DFT results

When La2Ti4O11 (P63) is calculated with HSE06, on the structure from r²SCAN, of the electrons alone, at long wavelengths, the HSE06-calculated refractive-index anisotropy Δn is 0.114 and the refractive index n (HSE06) is 2.374.
When orthorhombic NaGa2(N3)N2 (Cmc21) is calculated with HSE06, on the structure from r²SCAN, of the electrons alone, at long wavelengths, the HSE06-calculated refractive-index anisotropy Δn is 0.141 and the refractive index n (HSE06) is 1.909.
We ran HSE06, on the structure from r²SCAN+D4, of the electrons alone, at long wavelengths on GeSe (Cmc21) and found that its HSE06-calculated refractive-index anisotropy Δn is 0.922 and its refractive index n (HSE06) is 4.595. In experiments on GeSe (Pnma), the refractive index is 4.25 (at 589 nm).
When orthorhombic HfSnS3 (Cmc21) is calculated with HSE06, on the structure from r²SCAN+rVV10, of the electrons alone, at long wavelengths, the HSE06-calculated refractive-index anisotropy Δn is 0.217 and the refractive index n (HSE06) is 2.955.
We ran HSE06, on the structure from r²SCAN+rVV10, of the electrons alone, at long wavelengths on HgMoAsPSe2 (P3m1) and found that its HSE06-calculated refractive-index anisotropy Δn is 1.166 and its refractive index n (HSE06) is 3.782.
When rhombohedral CaTiO3 (R-3) is calculated with HSE06, on the structure from r²SCAN, of the electrons alone, at long wavelengths, the HSE06-calculated refractive-index anisotropy Δn is 0.199 and the refractive index n (HSE06) is 2.015. Experiment gives CaTiO3 (Pnma) a refractive index of 2.35 (average over directions). Experiment gives CaTiO3 (perovskite, Pnma) a size of the birefringence of 0.017 (at 589 nm).
We ran HSE06, on the structure from r²SCAN, of the electrons alone, at long wavelengths on monoclinic GdAu3O6 (C2/c) and found that its HSE06-calculated refractive-index anisotropy Δn is 0.281 and its refractive index n (HSE06) is 2.392.
We ran HSE06, on the structure from r²SCAN+rVV10, of the electrons alone, at long wavelengths on cubic TiSe3O8 (Ia-3) and found that its HSE06-calculated refractive-index anisotropy Δn is 0.000 and its refractive index n (HSE06) is 2.151.
When hexagonal ordered W0.75Mo0.25S2 (P-6m2) is calculated with HSE06, on the structure from r²SCAN+rVV10, of the electrons alone, at long wavelengths, the HSE06-calculated refractive-index anisotropy Δn is 1.341 and the refractive index n (HSE06) is 3.244.
When zinc-blende GeSi (F-43m) is calculated with HSE06, on the structure from r²SCAN+rVV10, of the electrons alone, at long wavelengths, the HSE06-calculated refractive-index anisotropy Δn is 0.000 and the refractive index n (HSE06) is 3.501.
We ran HSE06, on the structure from r²SCAN+rVV10, of the electrons alone, at long wavelengths on monoclinic Nb2MoO8 (P21) and found that its HSE06-calculated refractive-index anisotropy Δn is 0.251 and its refractive index n (HSE06) is 2.304.
We ran HSE06, on the structure from r²SCAN+rVV10, of the electrons alone, at long wavelengths on trigonal RbErMgBr6 (P312) and found that its HSE06-calculated refractive-index anisotropy Δn is 0.109 and its refractive index n (HSE06) is 1.632.
When orthorhombic GdAgTi2O6 (Pmn21) is calculated with HSE06, on the structure from r²SCAN, of the electrons alone, at long wavelengths, the HSE06-calculated refractive-index anisotropy Δn is 0.069 and the refractive index n (HSE06) is 2.334.
When rhombohedral KTa(BO3)2 (R-3) is calculated with HSE06, on the structure from r²SCAN, of the electrons alone, at long wavelengths, the HSE06-calculated refractive-index anisotropy Δn is 0.237 and the refractive index n (HSE06) is 1.739.
We ran HSE06, on the structure from r²SCAN+rVV10, of the electrons alone, at long wavelengths on α-Bi2O2(SeO3) (Aem2) and found that its HSE06-calculated refractive-index anisotropy Δn is 0.114 and its refractive index n (HSE06) is 2.129.
When rhombohedral KBO2 (R-3c) is calculated with HSE06, on the structure from r²SCAN, of the electrons alone, at long wavelengths, the HSE06-calculated refractive-index anisotropy Δn is 0.102 and the refractive index n (HSE06) is 1.506. Experiment gives it a refractive index of 1.526 (hexagonal, at 589 nm, in the basal plane).
We ran HSE06, on the structure from r²SCAN, of the electrons alone, at long wavelengths on SrHf(BO3)2 (R-3) and found that its HSE06-calculated refractive-index anisotropy Δn is 0.124 and its refractive index n (HSE06) is 1.736.
When rhombohedral SiI2 (R-3m) is calculated with HSE06, on the structure from r²SCAN+D4, of the electrons alone, at long wavelengths, the HSE06-calculated refractive-index anisotropy Δn is 0.727 and the refractive index n (HSE06) is 2.716.
We ran HSE06, on the structure from r²SCAN+rVV10, of the electrons alone, at long wavelengths on trigonal RuI2 (P-3m1) and found that its HSE06-calculated refractive-index anisotropy Δn is 0.628 and its refractive index n (HSE06) is 2.696.
We ran HSE06, on the structure from r²SCAN, of the electrons alone, at long wavelengths on monoclinic AlSnF5 (P21) and found that its HSE06-calculated refractive-index anisotropy Δn is 0.053 and its refractive index n (HSE06) is 1.583.
We ran HSE06, on the structure from r²SCAN+rVV10, of the electrons alone, at long wavelengths on monoclinic PtHfS4 (P2/m) and found that its HSE06-calculated refractive-index anisotropy Δn is 1.021 and its refractive index n (HSE06) is 2.973.
When rhombohedral GeS (R-3m) is calculated with HSE06, on the structure from r²SCAN+rVV10, of the electrons alone, at long wavelengths, the HSE06-calculated refractive-index anisotropy Δn is 1.422 and the refractive index n (HSE06) is 3.442. When GeS (Pnma) is measured, the refractive index is 3.48 (at 589 nm).
When tetragonal LiZnGeTaN4 (I-4) is calculated with HSE06, on the structure from r²SCAN, of the electrons alone, at long wavelengths, the HSE06-calculated refractive-index anisotropy Δn is 0.151 and the refractive index n (HSE06) is 2.327.
When 1T'''-MoS2 (P31m) is calculated with HSE06, on the structure from r²SCAN+rVV10, of the electrons alone, at long wavelengths, the HSE06-calculated refractive-index anisotropy Δn is 1.995 and the refractive index n (HSE06) is 4.021. As measured, MoS2 (hexagonal, P63/mmc) has a refractive index of 4.7 (at 589 nm, single value for anisotropic crystal). As measured, MoS2 (layered, uniaxial, P63/mmc) has a size of the birefringence of 1.34 (at 1550 nm, optically negative, spectroscopic ellipsometry).
We ran HSE06, on the structure from r²SCAN, of the electrons alone, at long wavelengths on hexagonal GaN (P63mc) and found that its HSE06-calculated refractive-index anisotropy Δn is 0.250 and its refractive index n (HSE06) is 2.025. Measurements on GaN (wurtzite, P63mc) find a refractive index of 2.5 (298 K, near band gap energy).
When orthorhombic ScSbO3 (Pnma) is calculated with HSE06, on the structure from r²SCAN, of the electrons alone, at long wavelengths, the HSE06-calculated refractive-index anisotropy Δn is 0.103 and the refractive index n (HSE06) is 2.300.
When RbErHgCl6 (P312) is calculated with HSE06, on the structure from r²SCAN+rVV10, of the electrons alone, at long wavelengths, the HSE06-calculated refractive-index anisotropy Δn is 0.103 and the refractive index n (HSE06) is 1.655.
We ran HSE06, on the structure from r²SCAN, of the electrons alone, at long wavelengths on orthorhombic LiBO2 (Pbcm) and found that its HSE06-calculated refractive-index anisotropy Δn is 0.085 and its refractive index n (HSE06) is 1.586.
When orthorhombic LiTaO3 (Pnna) is calculated with HSE06, on the structure from r²SCAN, of the electrons alone, at long wavelengths, the HSE06-calculated refractive-index anisotropy Δn is 0.175 and the refractive index n (HSE06) is 1.994. Measurements on LiTaO3 (R3c) find a size of the birefringence of 0.002 (stoichiometric composition) and a refractive index of 2.175 (single crystal, at 589 nm).
We ran HSE06, on the structure from r²SCAN+rVV10, of the electrons alone, at long wavelengths on tetragonal Bi2Ti2O7 (I-42d) and found that its HSE06-calculated refractive-index anisotropy Δn is 0.041 and its refractive index n (HSE06) is 2.488.
When rhombohedral Si2O3 (R-3c) is calculated with HSE06, on the structure from r²SCAN, of the electrons alone, at long wavelengths, the HSE06-calculated refractive-index anisotropy Δn is 0.035 and the refractive index n (HSE06) is 1.610. When Si2O3 (phase not stated) is measured, the refractive index is 1.55 (film, at 550 nm, substrate at 303 K).
When YHf3O3N3 (R-3) is calculated with HSE06, on the structure from r²SCAN, of the electrons alone, at long wavelengths, the HSE06-calculated refractive-index anisotropy Δn is 0.013 and the refractive index n (HSE06) is 2.306.